Simulation summary

Within r2SCAN+rVV10, K2AgBiCl6 (R3) is found to have a static ε_r of 9.9.
In the lab, Na2CO3 (C2/m) shows a static permittivity of 8.75 (291 K, dielectric measurement at 200 kHz). Na2CO3 (C2) was studied in DFT-r2SCAN, where its static ε_r equals 6.5.
Within DFT-r2SCAN, yttrium zirconium oxide (Y₂Zr₃O₉) (P1) is found to have a static ε_r of 29.7.
Within DFT-r2SCAN, Cs2Pt (P63/mmc) is found to have a static ε_r of 25.9.